First-principles data

formula, space group, case, theory, volume [Å^3/atom], experiment
monoclinic CdMgPb₂Se₆Sn₂, C2, "(010) biaxial strain, ε = -1.5%", HSE06, 25.8, -
BaAgGa2, Cmcm, -, HSE12s, 25.8, -
tetragonal CSe₂, P4₂/mnm, initial space group P42/mnm, optB88-vdW, 30.0, -
La2Pd4Pt2Al, C2/m, +2.4% uniaxial strain along [001], PBEsol, 18.7, -
orthorhombic MoPd, Pmma, "(100) biaxial strain, ε = +4.5%", PET-OMAD-S (machine-learned potential), 15.5, -
CsLaCdTe3, Cmcm, -, r²SCAN, 41.0, "volume 39.28 Å³/atom (293 K, diffraction)"
FeIrMnGa, F-43m, -, HSE12s, 14.4, -
monoclinic Al₃As₆BGa₂, Cm, -, PBEsol, 21.3, -
BaSrCo2Rh4In8, P2/m, -, HSE06, 21.6, -
hexagonal AuCaSb, P6₃mc, "(101̄0) biaxial strain, ε = +2.4%", r²SCAN, 26.1, unstrained AuCaSb (P63/mmc): volume 23.85 Å³/atom (diffraction)
trigonal CdHgSTe, P3m1, "(112̄0) biaxial strain, ε = +1%", PET-MAD-S 1.6 (machine-learned potential), 30.6, -
tetragonal LaSb₅Y₄, I4/m, -, PBEsol, 29.6, -
tetragonal Cu₃Ta₂, P4/nmm, -, PET-OMat-S (machine-learned potential), 14.5, -
monoclinic AgAlCdTe₃, Cm, "(001) biaxial strain, ε = +0.8%", r²SCAN, 32.5, -
PbGe3Si14C2, Pm, -, N12, 18.7, -
orthorhombic CuLi₇, Cmmm, -, PBEsol, 17.6, -